## Ru2Cu (space group #194)
AM05 results
volume per atom: 12.9 Å³/atom

## Zn3CoN (space group #123)
r2SCAN results
volume per atom: 12.4 Å³/atom

## α-Sr2VO4 (space group I4/mmm), +3% biaxial strain in the (001) plane
r2SCAN results
volume per atom: 13.5 Å³/atom
experimental value: unstrained Sr2VO4 (I4/mmm): volume 13.22 Å³/atom (diffraction)

## CsZnTlF4 (space group I4mm)
LDA results
volume per atom: 16.8 Å³/atom

## W2Nb (space group #63)
LDA results
volume per atom: 16.0 Å³/atom

## Ti6Ga2C (space group #123)
PET-MAD-S 1.6 (machine-learned potential) results
volume per atom: 15.1 Å³/atom

## PbIn4P4Se (space group #160)
r²SCAN-L results
volume per atom: 28.1 Å³/atom

## B2NAs (space group #115)
r2SCAN results
volume per atom: 9.6 Å³/atom

## Zr2MnRh (space group #123)
PBEsol results
remark: doubtful: it relaxed to a cell whose proportions differ from the given one's by over 8%
volume per atom: 16.3 Å³/atom

## Ti3Zn (space group #139)
BEEF-vdW results
volume per atom: 16.3 Å³/atom

## Ga3NAs2 (space group #119), +0.5% equibiaxial strain in (001)
r2SCAN results
volume per atom: 18.5 Å³/atom

## Y2GaGe (space group Amm2)
r2SCAN results
volume per atom: 23.2 Å³/atom

## chalcopyrite AgFeSe2 (space group I-42d)
PBEsol results
volume per atom: 22.6 Å³/atom

## InGaAl2P4 (space group #111)
OFR2 results
volume per atom: 21.5 Å³/atom

## orthorhombic magnesium germanium nitride
PET-MAD-S 1.6 (machine-learned potential) results
volume per atom: 11.8 Å³/atom

## MgY3N (space group #221)
r2SCAN results
volume per atom: 23.2 Å³/atom

## Ta4CuGa (space group #97)
PBEsol results
volume per atom: 16.1 Å³/atom

## Nb2PtAu (space group #139)
r²SCAN+rVV10 results
volume per atom: 16.5 Å³/atom

## TiSi3C4 (space group #115)
HSE06 results
volume per atom: 10.9 Å³/atom

## BaZnGa2Mg (space group I-4m2)
r2SCAN results
volume per atom: 23.7 Å³/atom

## TiVCr4 (space group #216)
r2SCAN results
volume per atom: 12.8 Å³/atom

## isoferroplatinum (Pt3Fe)
r²SCAN+rVV10 results
volume per atom: 14.5 Å³/atom
experimental value: volume 14.42 Å³/atom (diffraction)

## Sn2GeSi (space group Pmm2), +1.5% biaxial strain in the (001) plane
AM05 results
volume per atom: 28.4 Å³/atom

## Ca2Mg2SiGe5 (space group #6)
r2SCAN results
volume per atom: 24.0 Å³/atom

## AgHg2InS4 (space group #121), +3% [001] uniaxial strain
PET-MAD-S 1.6 (machine-learned potential) results
volume per atom: 25.4 Å³/atom

## RuSi (space group P21/c)
vdW-DF-cx results
volume per atom: 12.9 Å³/atom

## CaTa2O6 (calcium metatantalate) (space group #123)
LDA results
volume per atom: 13.1 Å³/atom
experimental value: CaTa2O6 (Pnma): volume 12.41 Å³/atom (diffraction)

## Rb2AuI (space group #166)
PBEsol results
volume per atom: 44.6 Å³/atom

## TaCr2 (space group #227)
LDA+SOC results
volume per atom: 13.1 Å³/atom
experimental value: TaCr2 (P63/mmc): volume 14.11 Å³/atom (diffraction)

## HfNi2Si2 (space group #139), -1% [001] uniaxial strain
MS-B86bl results
volume per atom: 13.3 Å³/atom

## In3AlP3N (space group #25)
r2SCAN results
volume per atom: 21.1 Å³/atom

## LaLu2In (space group #123)
vdW-DF results
volume per atom: 30.7 Å³/atom